{"formula": "BP", "sg": "#187", "xc": "rev-vdW-DF2", "mass per unit volume [g cm⁻³]": 2.176, "average nearest-neighbour interatomic distance [Å]": 1.853, "cell length a [Å]": 3.210, "unit cell dimension c [Å]": 7.147, "mean distance d_avg of the 3 nearest atoms from the P site [Å]": 1.853, "expt.": "BP (sphalerite, F-43m): density 2.97 g/cm³ (theoretical (X-ray) density)"}
{"formula": "Cs2SiF6", "sg": "#225", "xc": "DFT-PBE", "mass per unit volume [g cm⁻³]": 3.605, "average nearest-neighbour interatomic distance [Å]": 2.063, "cell length a [Å]": 9.092, "mean distance d_avg of the 12 nearest atoms from the Cs site [Å]": 3.261, "expt.": "a = 8.89 Å"}
{"formula": "AlAg", "sg": "R-3m", "xc": "DFT-PBEsol", "mass per unit volume [g cm⁻³]": 6.914, "average nearest-neighbour interatomic distance [Å]": 2.768, "cell length a [Å]": 2.918, "unit cell dimension c [Å]": 13.18, "mean distance d_avg of the 12 nearest atoms from the Ag site [Å]": 2.843}
{"formula": "NaPF4", "sg": "#166", "xc": "DFT-r2SCAN", "mass per unit volume [g cm⁻³]": 3.044, "average nearest-neighbour interatomic distance [Å]": 2.067, "cell length a [Å]": 3.837, "mean distance d_avg of the 8 nearest atoms from the P site [Å]": 2.154}